DFT results

Ti2CO (I41/amd), (001) surface | DFT-r2SCAN | work function: 3.22 eV
Mn<sub>2</sub>Co<sub>3</sub>Ge (P-3m1) | r2SCAN, from the Fermi surface | average plasma frequency ω<sub>p</sub>: 2.91 eV
Ti8BC3 (R-3m), no spin | DFT-r2SCAN | calculated electronic band gap: 0.00 eV
titanium aluminum carbide 312 MAX phase, Ge as a dilute alloying solute | DFT-PBEsol | E<sub>sol</sub>(Ge_C): 2.00 eV | solution energy of Ge on the C site at saturation: 3.40 eV | relaxation volume of Ge on the C site: 13.3 Å³
BaSn2S3 (P21/m) | G0W0@r2SCAN (with r2SCAN's spin-orbit coupling added) | calculated lowest direct energy gap at the G0W0 level including spin–orbit interaction: 2.17 eV | calculated ΔE<sub>g</sub> (direct minus fundamental, SOC-corrected G0W0): 0.00 eV
CuPt-ordered GaAlAs<sub>2</sub> (11-20) surface (R3m) | the study of adsorption in HSE06+D4 (starting from r2SCAN+rVV10's structures) | adsorption energy ΔE_H calculated with HSE06+D4: 0.69 eV
Gd<sub>4</sub>Zr<sub>3</sub>O<sub>12</sub> (P-1) | DFT-r2SCAN | bulk modulus B<sub>0</sub>: 166 GPa
TiPtZn<sub>2</sub> (Cmcm) | DFT-r2SCAN | volume per atom: 14.8 A^3/atom
DyAsO4 (I41/amd) | DFT-r2SCAN | ΔE<sub>f</sub>: -2.63 eV/atom
CaSn(BO<sub>3</sub>)<sub>2</sub> (R-3) | DFT-r2SCAN | mass density: 4.17 g/cc | signed distance to the hull of all other phases (positive above): -20 meV atom⁻¹ | cohesive energy: 6.08 eV/atom [observed: density = 4.2 g/cm³ (nordenskiöldine)]
NaNdTi2O6 (Pmn21) | HSE06+D3 | mass density: 5.44 g/cc | signed distance to the hull of all other phases (positive above): 15 meV atom⁻¹
Ti5GaSb2 (I4/mcm), (321) surface | DFT-r2SCAN | specific surface energy: 1.67 J/m^2
V<sub>3</sub>GaC<sub>2</sub> (P6<sub>3</sub>/mmc) | DFT-r2SCAN | total magnetic moment per atom: 0.00 Bohr magnetons per atom
CuInGeS<sub>4</sub> (I-4) | r2SCAN+rVV10 | volume per atom: 21.9 A^3/atom
orthorhombic perovskite lanthanum yttrium oxide (100) surface | r2SCAN+rVV10 | specific surface energy: 1.29 J/m^2
PrZnGe (10-13) surface (P6<sub>3</sub>/mmc) | DFT-r2SCAN | specific surface energy: 1.22 J/m^2
Ga2Ni3Nd (No. 189) | DFT-r2SCAN | bulk modulus B<sub>0</sub>: 122 GPa
WFeP (Pnma) | DFT-PBEsol | weighted surface energy of the Wulff shape: 2.47 J/m^2 | fractional area of the dominant set of symmetry-equivalent faces on the Wulff polyhedron: 59 % | flatness of the Wulff construction: 1.03 | crystal elongation from the Wulff construction: 1.03 | sphericity (Wulff construction): 0.92 | formation energy ΔE<sub>f</sub> for a 5 nm crystallite: -0.332 eV/atom
Y<sub>4</sub>N<sub>3</sub> (R-3m) | r2SCAN+rVV10 | shear modulus G: 65 GPa | Young's modulus (Y): 164 GPa
Na<sub>5</sub>YO<sub>4</sub> (Pbca) | DFT-r2SCAN | ΔE<sub>f</sub>: -1.98 eV/atom
Ruddlesden-Popper SrLa2Al2O7 (I4/mmm) | HSE06 with spin-orbit coupling where it matters, at 300 K | electron density-of-states effective mass (HSE06): 0.76 m_e
MgGa<sub>2</sub>SiN<sub>4</sub> (Pmn2<sub>1</sub>) | DFT-r2SCAN | ΔE<sub>f</sub>: -1.00 eV/atom
La<sub>2</sub>GaN<sub>3</sub> (10-1) surface (C2/c) | r2SCAN+rVV10 | specific surface energy: 1.28 J/m^2
Ir<sub>2</sub>Zn<sub>2</sub>B (Cmcm) | DFT-r2SCAN | volume per atom: 12.7 A^3/atom [observed: volume = 12.73 Å³/atom (diffraction)]